Calculated properties

According to SCAN+rVV10, ordered Ge$_{1.5}$Si$_{1.5}$N$_4$ (No. 146) (+1.5% biaxial strain in the (0001) plane, other dimensions held) has a theoretical minimum direct band gap of 3.112 eV.
At the PBEsol+DMFT level, Mn$_6$CAs$_2$ (No. 162) (at 10 GPa) shows a largest lasting magnetic moment of any d shell in the paramagnetic regime of 0.617 μB, a largest instantaneous d-shell magnetic moment of 2.083 μB and a quasiparticle mass enhancement of 1.743.
According to SevenNet-0 (machine-learned potential), the lutetium titanium tantalum oxide LuTiTaO$_6$ (No. 163) has a volume per atom of 12 Å³/atom.
At the DFT-r2SCAN level, Ag7Ga (Pmmm) shows a volume per atom of 17 Å³/atom.
At the vdW-DF2 level, PtCu$_5$ intermetallic (No. 10) shows a mean density of states in a window of roughly ±0.2 eV centred on E$_F$ of 0.324 states/eV per atom, a Voigt–Reuss–Hill shear modulus of 35.97 GPa, a Hill Young's modulus E$_H$ of 97.58 GPa, a Voigt-Reuss-Hill Poisson ratio ν$_{VRH}$ of 0.356, an aggregate compressional wave velocity V$_P$ of 3.992 km/s and an aggregate shear-wave velocity V$_S$ of 1.886 km/s.
At the PBEsol+DMFT level, Cr$_2$Ir intermetallic (No. 63) (-3% biaxial strain in the (001) plane) shows a largest lasting magnetic moment of any d shell in the paramagnetic regime of 0.463 μB, a largest instantaneous d-shell magnetic moment of 2.096 μB and a quasiparticle mass enhancement of 1.401.
According to HLE17, C18H14N2O2Se2 (P21/c) has a directionally averaged hole effective mass (harmonic mean) of 6.120 m0.
According to DFT-PBEsol, Ni$_5$Al$_6$ intermetallic (No. 71) (remark: without LO-TO splitting) has a highest Γ-point phonon frequency of 384 cm-1.
At the DFT-r2SCAN level, AgC2N3 (Pnma) (at 4 GPa) shows a longest C–neighbour distance in the first coordination sphere of 1.286 Å and a volume change of -14.08 %.
At the DFT-r2SCAN level, RbCuInF6 (P-31c) shows a ρ of 3.972 g/cm3, a ⟨d$_{NN}$⟩ of 2.124 Å, a cell length a of 5.504 Å and a lattice constant c of 12.04 Å.
At the DFT-PBEsol level, CoPd$_3$Pt$_3$ intermetallic (No. 160) (spins ferromagnetic) shows a cell length a of 2.723 Å, a lattice constant c of 46.65 Å, a ρ of 16.02 g/cm3 and a ⟨d$_{NN}$⟩ of 2.664 Å.
According to vdW-DF-C09, NiKO$_6$I (No. 149) (+2.4% uniaxial strain along [0001], other dimensions held) (remark: doubtful) has a m$_e$* of 2.83 m0.
According to TASK, Fe6InSi (R-3m) (no spin) has a mean density of states in a window of roughly ±0.2 eV centred on E$_F$ of 1.752 states/eV per atom.
In the lab, CoAl (Pm-3m) shows a formation enthalpy of -108 kJ/mol (give or take 0.03, by calorimetry, though another measurement gave -0.694 eV). At the MS2 level, B2 cobalt aluminide (remark: doubtful: it includes the strain energy of another functional's geometry) shows an E$_{form}$ of -0.6 eV per atom.
As measured, SnAu (P63/mmc) has a Young's modulus of 87 GPa (nanoindentation). According to optB88-vdW, delta-SnAu (No. 194) has a mean density of states in a window of roughly ±0.2 eV centred on E$_F$ of 0.345 states/eV per atom, a mean Fermi velocity ⟨v$_F$⟩ of 11.21 10⁵ m/s, a Voigt–Reuss–Hill shear modulus of 18.49 GPa, a Hill Young's modulus E$_H$ of 50.75 GPa, an elastic stiffness constant C$_{11}$ of 82.94 GPa and an elastic stiffness constant C$_{12}$ of 57.15 GPa.
At the DFT-HSE06 level, Ti8Ru3Ag (P4/mmm) shows an elastic stiffness constant C$_{33}$ of 214.2 GPa, an elastic stiffness constant C$_{44}$ of 85.14 GPa, a Voigt-Reuss-Hill Poisson ratio ν$_{VRH}$ of 0.271, an aggregate compressional wave velocity V$_P$ of 6.204 km/s, an aggregate shear-wave velocity V$_S$ of 3.475 km/s and a θ$_D$ from elastic constants of 460.6 K.